Simulation summary

crystal & symmetry & system & theory & remark & result & experiment \\
\hline
Mo₂S₂SeTe & - & 2D slab & r2SCAN+rVV10 & doubtful: it includes the strain energy of another functional's geometry & ΔEf -0.71 eV atom⁻¹ & - \\
USbS & #129 & - & GGA-PBEsol & - & density of states within about 0.2 eV of the Fermi energy 1.862 states/eV per atom; spin polarization ratio near the Fermi energy 80.48 %; G_Hill 47.36 GPa; E_VRH 120.9 GPa; elastic constant C11 145.7 GPa; elastic constant C12 119.0 GPa & - \\
NbSnTe₄ & #12 & - & rev-vdW-DF2 & - & ΔEf -0.25 eV atom⁻¹ & - \\
orthorhombic silicon diselenide & #72 & ε_biax = +1.5% in the (001) plane & r2SCAN+D3(BJ) & - & cell parameter a 6.033 angstrom; lattice parameter b 9.813 angstrom; lattice parameter c 5.836 angstrom; volumetric mass density 3.576 g/cc; average nearest-neighbour interatomic distance 2.281 angstrom; shortest center-to-vertex distance in the Si coordination polyhedron 2.281 angstrom & SiSe2 (Ibam): a = 5.76, b = 6.03, c = 9.76 Å (diffraction, on the paper's own axes); unstrained SiSe2 (Ibam): density = 3.65 g/cm³ \\
Sr₄Au₃Sb & #139 & - & r²SCAN & - & elastic constant C33 72.19 GPa; elastic constant C44 18.53 GPa; ν_VRH 0.294; speed of sound (longitudinal, polycrystalline) 3.006 km s⁻¹; S-wave velocity of the polycrystalline material 1.624 km s⁻¹; Debye temperature from elastic constants 175.3 K & - \\
YNi₄B & #191 & +1% equibiaxial strain in (0001), other strain components zero & SCAN & - & density of states within about 0.4 eV of the Fermi energy 0.594 states/eV per atom & - \\
Cr2TaNbC4 & P2/m & - & HSE06 & - & B0 270 GPa & - \\
ZrTi₃B₂ & #2 & - & PET-MAD-S 1.6 (machine-learned potential) & - & cell volume per atom 14.2 Å³/atom & - \\
C₄H₄I₂ZnN₂ & #74 & - & HSE06+D3(BJ) & - & calculated bandgap 2.58 eV & - \\
BaAu3Si & P4/nmm & - & r²SCAN & - & density of states within about 0.2 eV of the Fermi energy 0.476 states/eV per atom; G_Hill 19.24 GPa; E_VRH 53.11 GPa; elastic constant C11 85.05 GPa; elastic constant C12 58.18 GPa; elastic constant C13 79.88 GPa & - \\
Sc₆In₂CN & #123 & +1.5% shear, axes [110] and [001] & GGA-PBEsol & - & density of states within about 0.2 eV of the Fermi energy 0.377 states/eV per atom; strain energy 1.076 meV atom⁻¹; σ_shear 1.298 GPa & - \\
Mn7Sn & I4/mmm & - & r²SCAN & not the ground state; doubtful; without LO-TO splitting & ω_max(Γ) 235 cm^-1 & - \\
C₁₀H₁₀Cl₄N₂Pt & #12 & P = 1 GPa & HSE06+D3(BJ) & - & calculated lowest direct bandgap 2.080 eV & - \\
europium(III) bromide & #63 & - & r2SCAN+D3(BJ) & - & calculated bandgap 0.00 eV & - \\
MgBeZn₂Se₄ & #40 & - & MACE-MPA-0 (machine-learned potential) & - & B0 59 GPa & - \\
HfCoPdIn & #215 & - & MACE-MPA-0 (machine-learned potential) & - & G_Hill 37.83 GPa; E_VRH 104.0 GPa; highest Gamma-point phonon wavenumber of the calculated cell 181.6 cm^-1; total-energy difference E − E(ordered F4̄3m) -41.80 meV atom⁻¹; ν_VRH 0.374 & - \\
TiZr₂Cu & #99 & lattice fixed to that of TiMo₂Cu & GGA-PBEsol & - & density of states within about 0.2 eV of the Fermi energy 1.047 states/eV per atom; avg. Fermi velocity vF 3.163 10⁵ m/s & - \\
YTiPt₆ & #123 & +3.38% shear, axes [110] and [001] & r²SCAN & - & density of states within about 0.2 eV of the Fermi energy 0.458 states/eV per atom; strain energy 6.343 meV atom⁻¹; σ_shear 3.725 GPa & - \\
CrCoPt₂ & #123 & ε_biax = +3% in the (001) plane & r2SCAN+SOC & - & density of states within about 0.2 eV of the Fermi energy 1.150 states/eV per atom; maximum local spin moment 3.019 Bohr magnetons; largest magnitude of the atomic orbital moment μL 0.068 Bohr magnetons & - \\
MnCoPd₂Ni₂ & #10 & under uniaxial strain of -0.75% in the [010] direction & HSE06 & - & density of states within about 0.2 eV of the Fermi energy 0.216 states/eV per atom; spin polarization ratio near the Fermi energy -13.65 %; maximum local spin moment 4.125 Bohr magnetons & - \\
ZnNbVO₆ & #8 & under uniaxial strain of +2% in the [100] direction & HSE06 & - & calculated lowest direct bandgap 4.080 eV; strain energy 1.924 meV atom⁻¹; uniaxial stress (tension positive) 2.511 GPa & - \\
La₂Ni₄InSi₃ & #115 & -4.5% strain along [100], no Poisson relaxation & BEEF-vdW & - & density of states within about 0.2 eV of the Fermi energy 0.707 states/eV per atom; strain energy 21.09 meV atom⁻¹; uniaxial stress (tension positive) -8.814 GPa & - \\
InS & I4/mmm & - & SCAN & - & calculated lowest direct bandgap 1.422 eV & InS (orthorhombic, Pnnm): smallest direct gap = 2.58 eV (single crystal, 10 K, optical absorption) \\
In₂CaGe & #225 & - & r²SCAN & doubtful: the cell is unstable against strain in DFT & elastic constant C11 26.57 GPa; elastic constant C12 50.49 GPa; elastic constant C44 6.11 GPa & - \\